DFT results

| Compound | Symmetry | Case | experiment | Theory | Remark | Volume per atom [Å^3/atom] |
|---|---|---|---|---|---|---|
| RuCuIr₂ | Fm3̄m | - | - | SCAN | doubtful | 13.3 |
| Kr | P63/mmc | at 2 GPa | - | r2SCAN+D3(BJ) | - | 35.8 |
| Hf₂Ti₂GeSi | P4mm | - | - | MACE-MPA-0 (machine-learned potential) | - | 17.3 |
| B2 RhAl | Pm-3m | - | - | optB88-vdW | - | 13.6 |
| L10 AuCu | P4/mmm | -1% uniaxial strain along [100] | unstrained AuCu (P4/mmm): volume 14.39 Å³/atom (diffraction) | rMS-RPBEl | - | 14.3 |
| LaLuScAg₃ | I4/mmm | - | - | MACE-MPA-0 (machine-learned potential) | - | 23.4 |
| Ge₂As₂Te₅ | P3̄m1 | (101̄0)-plane biaxial strain: -1.6% | - | r2SCAN+rVV10 | - | 26.8 |
| LiPtGa | P63/mmc | - | - | DFT-HSE06 | - | 14.6 |